First-principles data

tetragonal Sr2NbSnO6 (#87) by revTPSS => density of states within about 0.2 eV of the Fermi energy 0.194 states/eV per atom
fcc Ir (Fm-3m) by DFT-LDA => density of states within about 0.2 eV of the Fermi energy 0.881 states/eV per atom, Voigt–Reuss–Hill shear modulus 252.5 GPa, VRH-averaged elastic modulus E 626.7 GPa, c11 672.4 GPa, c12 269.1 GPa, c44 293.4 GPa; vs lab value: shear modulus 209.6 GPa (polycrystal, 293 K), Young's modulus 528 GPa, C11 580 GPa (fcc, 298 K), C12 242 GPa (single crystal, 300 K), C44 256 GPa (single crystal, 300 K)
rhombohedral AuAg2CuIn (#160), at a pressure of 2 GPa by r²SCAN (remark: doubtful) => density of states within about 0.2 eV of the Fermi energy 0.251 states/eV per atom
hexagonal NbMnGe (#189) by GGA-PBEsol => density of states within about 0.2 eV of the Fermi energy 0.674 states/eV per atom, spin polarization P close to the Fermi level 30.88 %, maximum site-projected spin moment 0.823 μ_B
hexagonal MoP (#194), NiAs-type before relaxation by DFT-LDA => density of states within about 0.2 eV of the Fermi energy 0.431 states/eV per atom, Fermi velocity averaged over the Fermi surface 5.892 10⁵ m/s
monoclinic Pd4GeSi3 (#6), biaxial ε∥ = -2%, (010) plane by LAK => density of states within about 0.2 eV of the Fermi energy 0.214 states/eV per atom
rhombohedral HfZrTi2N4 (#160) by WC => density of states within about 0.2 eV of the Fermi energy 0.353 states/eV per atom
hcp V (#194) by GGA-PBEsol => density of states within about 0.2 eV of the Fermi energy 1.722 states/eV per atom
CaF2-type PtAl2 by revPBE => density of states within about 0.2 eV of the Fermi energy 0.401 states/eV per atom, Fermi velocity averaged over the Fermi surface 9.867 10⁵ m/s
rhombohedral Ge2C3 (#160), at a pressure of 8 GPa by r²SCAN+rVV10 => density of states within about 0.2 eV of the Fermi energy 0.149 states/eV per atom
antifluorite K2OsBr6, -2% uniaxial strain parallel to [001] by RPBE => density of states within about 0.2 eV of the Fermi energy 0.527 states/eV per atom, spin polarization P close to the Fermi level -98.52 %, maximum site-projected spin moment 1.310 μ_B
cubic Y3ScCu4 (#229), biaxial ε∥ = -1.5%, (001) plane by DFT-LDA => density of states within about 0.2 eV of the Fermi energy 0.617 states/eV per atom, total energy per atom referenced to zero strain 3.300 meV per atom, half-trace of the in-plane stress tensor (compression negative) -1.988 GPa
LuWAs3 (R-3c), at 4 GPa by SCAN => density of states within about 0.2 eV of the Fermi energy 0.603 states/eV per atom
monoclinic NbPtTe4 (#10) by GGA-PBE => density of states within about 0.2 eV of the Fermi energy 0.616 states/eV per atom
TiZr3N4 (Cmmm) by GGA-PBE => density of states within about 0.2 eV of the Fermi energy 0.406 states/eV per atom
NiAs-type PtBi (#194) by DFT-LDA => density of states within about 0.2 eV of the Fermi energy 0.464 states/eV per atom, Fermi velocity averaged over the Fermi surface 8.983 10⁵ m/s
tetragonal SmOCl (#129), biaxial ε∥ = +0.8%, (110) plane by GGA-PBEsol => density of states within about 0.2 eV of the Fermi energy 2.401 states/eV per atom, spin polarization P close to the Fermi level 100 %, maximum site-projected spin moment 4.975 μ_B, total energy per atom referenced to zero strain 1.037 meV per atom, half-trace of the in-plane stress tensor (compression negative) 1.129 GPa
rhombohedral CoNi3Si4 (#146) by DFT-LDA => density of states within about 0.2 eV of the Fermi energy 0.318 states/eV per atom
monoclinic TiMoS4 (#6) by LDA (VWN) => density of states within about 0.2 eV of the Fermi energy 0.585 states/eV per atom
rhombohedral NbTi3C4 (#166), biaxially strained by +2% in the (0001) plane, cell otherwise fixed by DFT-LDA => density of states within about 0.2 eV of the Fermi energy 0.251 states/eV per atom, total energy per atom referenced to zero strain 16.73 meV per atom, half-trace of the in-plane stress tensor (compression negative) 13.04 GPa
tetragonal CuAl3 (#139) by r²SCAN => density of states within about 0.2 eV of the Fermi energy 0.323 states/eV per atom, Fermi velocity averaged over the Fermi surface 13.18 10⁵ m/s
tetragonal IrCoAl2 (#123) by vdW-DF => density of states within about 0.2 eV of the Fermi energy 0.298 states/eV per atom, Fermi velocity averaged over the Fermi surface 4.220 10⁵ m/s, spin polarization P close to the Fermi level 22.07 %, maximum site-projected spin moment 0.304 μ_B
orthorhombic Sr4In2PN (#38) by r²SCAN (remark: doubtful: the average over energy may be far from the value at the Fermi level itself, and can even change the other way) => density of states within about 0.2 eV of the Fermi energy 0.460 states/eV per atom
orthorhombic Ni2GeSi (#31), +2% uniaxial strain parallel to [100] by revPBE => density of states within about 0.2 eV of the Fermi energy 0.278 states/eV per atom
cubic Hg3P2 (#224) by DFT-LDA => density of states within about 0.2 eV of the Fermi energy 0.431 states/eV per atom
NbSnS4 (P-6m2) by DFT-LDA => density of states within about 0.2 eV of the Fermi energy 0.519 states/eV per atom
trigonal MoReS2Te2 (#156) by vdW-DF2 => density of states within about 0.2 eV of the Fermi energy 0.451 states/eV per atom
trigonal VTaCN (#156) by GGA-PBEsol => density of states within about 0.2 eV of the Fermi energy 0.658 states/eV per atom, Fermi velocity averaged over the Fermi surface 2.905 10⁵ m/s
orthorhombic LaSbN2Br2 (#25) by r²SCAN+D4 (remark: doubtful: the average over energy may be far from the value at the Fermi level itself, and can even change the other way) => density of states within about 0.2 eV of the Fermi energy 0.183 states/eV per atom
tetragonal PdCoSi4 (#123), biaxial ε∥ = +0.75%, (001) plane by GGA-PBEsol => density of states within about 0.2 eV of the Fermi energy 0.213 states/eV per atom, total energy per atom referenced to zero strain 0.714 meV per atom, half-trace of the in-plane stress tensor (compression negative) 0.906 GPa
TaMoSe4, sheet by r²SCAN+rVV10 => density of states within about 0.2 eV of the Fermi energy 0.518 states/eV per atom
trigonal Zr4Ge3Sn (#156), biaxially strained by +2.4% in the (0001) plane, cell otherwise fixed by GGA-PBEsol => density of states within about 0.2 eV of the Fermi energy 0.679 states/eV per atom, total energy per atom referenced to zero strain 13.79 meV per atom, half-trace of the in-plane stress tensor (compression negative) 4.271 GPa